Calculated properties

crystal  symmetry  system  theory  remark  result  experimental value
CsKZrF₆  P312, #149  -4.5% (101̄0) biaxial strain  r²SCAN  without LO-TO splitting  highest-frequency Γ mode without LO–TO splitting 571 1/cm  -
1T-NbTe2  P-3m1  -  r2SCAN+D3(BJ)  -  V/N 26.9 Å3/atom  NbTe2 (C2/m): volume 26.20 Å³/atom (diffraction)
Mg3GaN  Pm-3m  -  GGA-PBEsol  -  enthalpy of formation -0.44 eV per atom  -
IrSF  P3m1, #156  P = 6 GPa  r2SCAN+D3(BJ)  without LO-TO splitting  highest-frequency Γ mode without LO–TO splitting 488 1/cm  -
HgCd₄STe₄  R3m, #160  -  HSE  -  theoretical lowest direct bandgap 0.716 eV  -
CuAgHgSnSe₂Te₂  C2, #5  -  HISS+SOC  -  V/N 28.8 Å3/atom  -
Mn₂Fe₂HfZrSi₄  C222, #21  applied [010]–[001] shear of +5.4%  SOGGA  -  magnetization M 0.76 Bohr magnetons per atom  -
Al4SnSb  P4/mmm  -  vdW-DF2  -  D(E) averaged from about 0.2 eV below to about 0.2 eV above EF 0.492 states/eV per atom  -
GaAlAs₂Sb₄  Cm, #8  -  SevenNet-0 (machine-learned potential)  -  V/N 25.3 Å3/atom  -
Hf2TiPt9  P-3m1  -  HSE  -  V/N 15.7 Å3/atom  -
CsAgHfF₆  P312, #149  applied [11̄00]–[112̄0] shear of +2.25%  HSE  -  theoretical lowest direct bandgap 5.454 eV; strain-induced change in total energy 0.199 meV/atom; shear stress 0.122 GPa  -
Pd₃Si₂  P3̄m1, #164  -  PET-OMAD-S (machine-learned potential)  -  enthalpy of formation -0.54 eV per atom  -
Ti₅MoCo₄  P4/mmm, #123  -0.75% (110) biaxial strain  MACE-MPA-0 (machine-learned potential)  -  V/N 13.6 Å3/atom  -
SrHgSi  P6₃/mmc, #194  uniaxially strained by +2.4% along [0001], zero transverse strain  r²SCAN  -  theoretical band gap Eg 0.00 eV  -
CaLaPdCu  F4̄3m, #216  -  PET-OMAD-S (machine-learned potential)  -  V/N 22.4 Å3/atom  -
NaZr2PTe2  R-3m  -  MACE-MPA-0 (machine-learned potential)  -  shear modulus (VRH average) 29.53 GPa; VRH-averaged elastic modulus E 74.99 GPa; second-order elastic constant C11 102.0 GPa; second-order elastic constant C12 35.36 GPa; second-order elastic constant C13 33.30 GPa; second-order elastic constant C33 83.15 GPa  -
Fe₃CoB₂  Fmm2, #42  -  GGA-PBEsol  -  bulk modulus B 274 GPa  -
Ag2ZnCl4  I-4  -  GGA-PBEsol  without LO-TO splitting  highest-frequency Γ mode without LO–TO splitting 282 1/cm  -
BaSrAu₄Ag₂Zn₄  C2/m, #12  -  HISS  -  theoretical band gap Eg 0.00 eV  -
MgSnZn₂O₄  Pmm2, #25  -  PET-OMAD-S+D3(BJ) (machine-learned potential)  without LO-TO splitting  highest-frequency Γ mode without LO–TO splitting 540 1/cm  -
Y₃AgGa₂  P4/mmm, #123  -  rev-vdW-DF2  doubtful: it includes the strain energy of another functional's geometry  enthalpy of formation -0.54 eV per atom  -
MgV2O6  C2/m  -  r2SCANh  -  V/N 12.8 Å3/atom  volume 11.28 Å³/atom (diffraction)
AgAuBr₂Cl₂  P1̄, #2  -  rVV10  without LO-TO splitting  highest-frequency Γ mode without LO–TO splitting 308 1/cm  -
CsRbK2I4  P2/m  -  DSH  -  theoretical lowest direct bandgap 6.557 eV  -